formula  symmetry  case  theory  result  measured
orthorhombic AgAuLa  Imm2, No. 44  substrate: Si(001)  r²SCAN  ε_misfit on Si(001) (best simple lattice match) 6.4 %; minimum coincidence cell area A_min on Si(001) (misfit ≤ 2%) 178 Å²  -
tetragonal Ba2ClGe2O7V  P4bm, No. 100  -  r²SCAN+U  heat of formation -2.52 eV/atom  -
Cs2RbAuGe4  Pmmn  -  r²SCAN+rVV10  heat of formation -0.32 eV/atom  -
Ra2AgO4  I4/mmm  -  anisotropic Eliashberg theory in PBEsol  superconducting transition temperature from anisotropic Eliashberg theory 0.2 K  -
triclinic Al3O6V  P-1, No. 2  -  r²SCAN+U  shear modulus μ 136 GPa; Young modulus 344 GPa  -
orthorhombic AgEuLuTe3  Cmcm, No. 63  -  r²SCAN+rVV10  cell volume per atom 29.1 Å³/atom  -
monoclinic Co7Fe5Si8  P2/m, No. 10  -  r²SCAN  net magnetic moment μ 0.75 μB/atom  -
triclinic Cr3O5  P-1, No. 2  -  r²SCAN+U  cell volume per atom 10.0 Å³/atom  -
orthorhombic Li3S4Sb  Pmn21, No. 31  -  r²SCANh  theoretical minimum vertical gap between the valence and conduction bands 3.40 eV; theoretical Eg^SOC 3.35 eV; mass density 2.57 g/cm3; formation energy ΔEcp relative to the most competing phases -36 meV/atom  -
rhombohedral B11Cr4  R3m, No. 160  -  GGA-PBE  cell volume per atom 7.5 Å³/atom  -
monoclinic AgBi2CsO4  C2/m, No. 12  -  HSE  theoretical electronic band gap 3.01 eV  -
trigonal GeHgO6Te  P312, No. 149  -  r²SCAN  shear modulus μ 38 GPa; Young modulus 105 GPa  -
orthorhombic C2CoLu  Amm2, No. 38  -  GGA-PBE  cell volume per atom 11.5 Å³/atom  -
monoclinic Bi2F2O4Th  C2/m, No. 12  -  r²SCAN  mass density 9.10 g/cm3; formation energy ΔEcp relative to the most competing phases 45 meV/atom; E_coh per atom 5.27 eV/atom  -
monoclinic PdSe6Ta2  C2/m, No. 12  -  HSE  theoretical electronic band gap 0.00 eV  band gap 0 eV (a metal, no gap)
triclinic LiOH·H2O  P1, No. 1  -  r²SCAN+rVV10  net magnetic moment μ 0.00 μB/atom  -